Simulation summary

[HSE06] cubic Cu3GaHfSe4 (P-43m): calculated band gap = 2.10 eV
[an optimally tuned hybrid (PBE-based, with a spin-orbit correction)] monoclinic CsAlAs2S5 (C2): calculated band gap indirectness (E_dir − E_g) from the optimally tuned hybrid = 0.20 eV
[r²SCAN+rVV10] FeH(OH)F2·H2O (C2/m), species: H2, start: crystal: weight fraction released as H2 in the first step = 0.41 %
[r²SCAN] monoclinic La2AlMoO6 (P21/c): net spin moment = 0.00 μB/atom
[r²SCAN] FeReN2 (P63/mmc): atomic volume = 9.6 Å^3/atom
[r²SCAN] trigonal Pd2TeO6 (P312): energy above the convex hull of competing phases = 6 meV/atom
[r²SCAN] Ta2B9 (P-62m): theoretical density = 8.44 g/cm3, energy above the convex hull of competing phases = 643 meV/atom, cohesive energy = 6.31 eV/atom, density of states at the Fermi level = 0.21 per eV per atom
[r²SCAN+rVV10] orthorhombic cobalt oxyhydroxide (Pmn21): atomic volume = 6.8 Å^3/atom [expt.: CoO(OH) (P63/mmc): volume 7.77 Å³/atom (diffraction)]
[r²SCAN] cubic Gd3In (Pm-3m): largest site-resolved magnetic moment = 7.55 Bohr magnetons, μ_0M_s = 2.33 T, abs((N_↑ − N_↓)/(N_↑ + N_↓)) at E_F = 34 %, energetic preference for ferromagnetism over the lowest-lying alternative ordering = 30 meV per magnetic atom
[GGA-PBE] cubic YNi5 (F-43m): theoretical density = 7.88 g/cm3, energy above the convex hull of competing phases = 120 meV/atom, cohesive energy = 4.87 eV/atom, density of states at the Fermi level = 1.57 per eV per atom [expt.: YNi5 (CaCu5 type, P6/mmm): density 7.76 g/cm³ (X-ray density from lattice constants)]
[r²SCAN] tetragonal SrLa3FeN4 (P4/nmm): theoretical density = 6.20 g/cm3, energy above the convex hull of competing phases = 27 meV/atom, cohesive energy = 5.35 eV/atom, density of states at the Fermi level = 0.16 per eV per atom
[DD-r²SCANH] tetragonal lithium calcium silicate (I-42m): calculated band gap = 9.27 eV
[GGA-PBE] orthorhombic Cs2AgNbSe4 (Fddd): theoretical density = 4.33 g/cm3, cohesive energy = 3.67 eV/atom
[r²SCAN+U+rVV10 fit to orders, Monte Carlo] RbCrCl3 (P4/mbm): Curie temperature from energy mapping = 248 K
[r²SCAN] Mg2ScCr3S8 (R-3m): largest site-resolved magnetic moment = 2.79 Bohr magnetons, μ_0M_s = 0.00 T, energetic preference for ferromagnetism over the lowest-lying alternative ordering = -2 meV per magnetic atom
[r²SCAN] orthorhombic W2ReB3 (Cmcm): compression modulus = 363 GPa